Computed values

Within LDA, tetragonal VO2 (I4/m, tetragonal) (P = 15 GPa) (remark: doubtful: the average over energy may be far from the value at the Fermi level itself, and can even change the other way) is found to have a near-Fermi-level density of states (DOS, window half-width ≈ 0.4 eV) of 0.481 states/eV per atom and a spin polarization P close to the Fermi level of 61.43 %.
Within PET-OMAD-S (machine-learned potential), monoclinic Ca5CdO6 (Cm, monoclinic) (+1.5% uniaxial strain parallel to [100]) is found to have a cell volume per atom of 16 Å^3/atom.
Within PBE+D3(BJ), a sheet of Al2SeS (remark: doubtful) is found to have a VBM depth below vacuum of 6.1 eV.
Within AM05, SrCaPt10 (P6/mmm) (remark: doubtful: it includes the strain energy of another functional's geometry) is found to have a formation energy from the elements of -0.5 eV per atom.
Within WC, tetragonal ReMoS6 (P4/mmm, tetragonal) (P = 4 GPa) (remark: doubtful) is found to have a near-Fermi-level density of states (DOS, window half-width ≈ 0.2 eV) of 0.785 states/eV per atom.
orthorhombic TaOTe (Cmmm, orthorhombic) was studied in LAK, where its near-Fermi-level density of states (DOS, window half-width ≈ 0.2 eV) equals 0.533 states/eV per atom.
trigonal TaMoSTe3 (P3m1, trigonal) was studied in rev-vdW-DF2, where its ρ equals 7.896 g/cm³, its mean nearest-neighbour distance equals 2.659 Å, its lattice constant a equals 3.511 Å, its length of lattice vector c equals 13.63 Å and its mean Ta-site bond distance (CN = 6) equals 2.645 Å.
monoclinic MnFeGaAs (P21, monoclinic) (biaxial ε∥ = +2.25%, (010) plane) was studied in PBEsol, where its near-Fermi-level density of states (DOS, window half-width ≈ 0.2 eV) equals 0.669 states/eV per atom, its spin polarization P close to the Fermi level equals -57.56 %, its highest spin moment of any atom equals 2.032 μ_B, its elastic strain energy equals 10.42 meV per atom and its mean biaxial stress (tension positive) equals 5.720 GPa.
Measurements on TaO2 (I41/a) find a volume of 11.31 Å³/atom (diffraction). Within optB88-vdW, hexagonal TaO2 (P63/mmc, hexagonal) is found to have a cell volume per atom of 12 Å^3/atom.
rhombohedral GaAlSb2 (R3m, rhombohedral) was studied in PBE, where its bulk elastic modulus equals 47 GPa.
ZrTiSe4 (P21/m) was studied in PBE, where its mean distance between the Se site and its first-shell neighbors equals 2.656 Å.
Within PET-OMAD-S (machine-learned potential), Si7C4Ge3 (Cm) (remark: without LO-TO splitting) is found to have an ω_max(Γ) of 775 cm-1.